Calculated properties

Compound; Space group; System; experimental value; Theory; Remark; Calculated energy band gap [eV]
intermetallic In2CuSn; Pm, No. 6; -; -; DFT (LDA); -; 0.0
SnSi5C3Ge3; P3m1, No. 156; -1% strain applied along the [0001] axis; -; WC; -; 0.0
In8Te3Se3S2; P3m1, No. 156; -2.4% strain applied along the [1-100] axis; -; HSE06@PBE; -; 0.7
In2AsSb; P-4m2, No. 115; -; InAs0.50Sb0.50 (alloy, zinc blende, F-43m): band gap = 0.11 eV (film, 5 K, magneto-infrared transmission); HSE03; -; 0.0
2H-CuScO2; -; -; CuScO2 (phase not stated): optical gap = 3.3 eV; GLLB-SC; -; 4.5
SnCd3S4; Pm; on the lattice of SnGe3S4; -; DFT (LDA); -; 0.0
Ba4PbSn5O15; P4/mmm; on the lattice of Ba4PbTi5O15; -; DFT-PBE; doubtful; 2.0
intermetallic Zr4AgCu; C2/m, No. 12; +1.5% biaxial strain parallel to (010); -; DFT (LDA); -; 0.0
Na2S; P63/mmc; -; -; hybrid DFT (HSE06); -; 2.7
Si2GeO6; C222, No. 21; -; -; PBEsol+D3; -; 4.5
Ca2AsCl; P3m1; -1.5% biaxial strain in the (0001) plane; -; DFT (r2SCAN); -; 2.0
vanadium zirconium carbide (VZrC2); R-3m, No. 166; -; -; DFT-PBEsol; -; 0.0
neodymium sulfide (NdS); Fm-3m, No. 225; -; band gap = 0 eV (NaCl type, a metal, no gap); PBEsol+U; -; 0.0
Na3OCl; Pm-3m, No. 221; -1% biaxial strain parallel to (111); -; GW (G₀W₀@PBEsol); -; 4.2
hexagonal close-packed La; -; +1.6% biaxial strain parallel to (0001); unstrained La (phase not stated): band gap = 0 eV (a metal, no gap); DFT (r2SCAN); -; 0.0
HfTiSi4; F222; +1% uniaxial strain along [001]; -; DFT-PBE; -; 0.0
BiSbTe3; R3m, No. 160; -; -; HSE03; -; 0.2
wurtzite SiGe; P63mc; -; Si0.5Ge0.5 (alloy, amorphous): optical gap = 1.45 eV (film, hydrogenated a-Si,Ge:H, about 50 at.% Ge, glow discharge, Tauc plot); PBE+SOC; -; 0.3
gallium aluminum nitride (GaAlN2); P3m1, No. 156; +1.5% biaxial strain parallel to (11-20); -; HSE06@PBE; -; 3.7
AuSbO2; R-3m, No. 166; same cell size and shape as AuAlO2; -; hybrid DFT (HSE06); -; 0.0
KZrPBr2; P-6m2, No. 187; -; -; DFT-PBE; -; 0.3
sodium magnesium fluoride (NaMgF3); Pnma, No. 62; +1.5% biaxial strain parallel to (001); -; PBEsol0; -; 9.9
zinc-blende GaAs; -; +4.5% strain applied along the [110] axis; unstrained GaAs (F-43m): band gap = 1.42 eV (300 K, bulk); GW (G₀W₀@PBE); doubtful: the gap is so narrow that the bands may be crossed or inverted; 0.0
magnesium cadmium lead oxide (MgCdPb2O4); I4mm, No. 107; -0.8% biaxial strain parallel to (001); -; r²SCAN+rVV10; doubtful; 0.6